Simulation summary

DFT-r2SCAN predicts that hcp platinum has an average volume per atom of 15 Å³/atom. Experiment gives Pt (Fm-3m) a volume of 15.08 Å³/atom (diffraction).

MACE-MPA-0+D3(BJ) (machine-learned potential) predicts that Ta2O5 (Pmmn) has an average volume per atom of 14 Å³/atom. Experiment gives Ta2O5 (Pmmm) a volume of 12.73 Å³/atom (diffraction).

EAM (force field) gives Ti2CuAl3 (Cm) (+1.5% biaxial strain in the (010) plane) an average volume per atom of 16 Å³/atom.

PBE+D4 gives cubic perovskite cesium strontium fluoride an average volume per atom of 23 Å³/atom.

PET-OMat-S (machine-learned potential) gives Li7NbO6 (R3) an average volume per atom of 9 Å³/atom.

DFT-PBE predicts that YScSi2O7 (C2/c) (33% unlike-species pairs, C2 ordering) has an average volume per atom of 13 Å³/atom.

SevenNet-0 (machine-learned potential) gives BeGa2P2S (P-6m2) an average volume per atom of 20 Å³/atom.

PET-OMat-S (machine-learned potential) predicts that Fe3Pt3PdNi5 (Pm) (+0.5% uniaxial deformation along [100]) has an average volume per atom of 13 Å³/atom.

MACE-MPA-0 (machine-learned potential) gives strontium titanate (R3m) an average volume per atom of 12 Å³/atom. In the lab, SrTiO3 (Pm-3m) shows a volume of 11.91 Å³/atom (diffraction).

DFT-PBEsol gives ordered ZnS0.5Se0.5 (Cm) an average volume per atom of 21 Å³/atom.

DFT-r2SCAN gives LiSbSe2 (I41/amd) (biaxially strained by -1.5% in the (100) plane) an average volume per atom of 22 Å³/atom.

DFT-PBEsol predicts that ordered W0.5Mo0.5N (P63/mmc) (+2% uniaxial deformation along [1-100]) has an average volume per atom of 10 Å³/atom.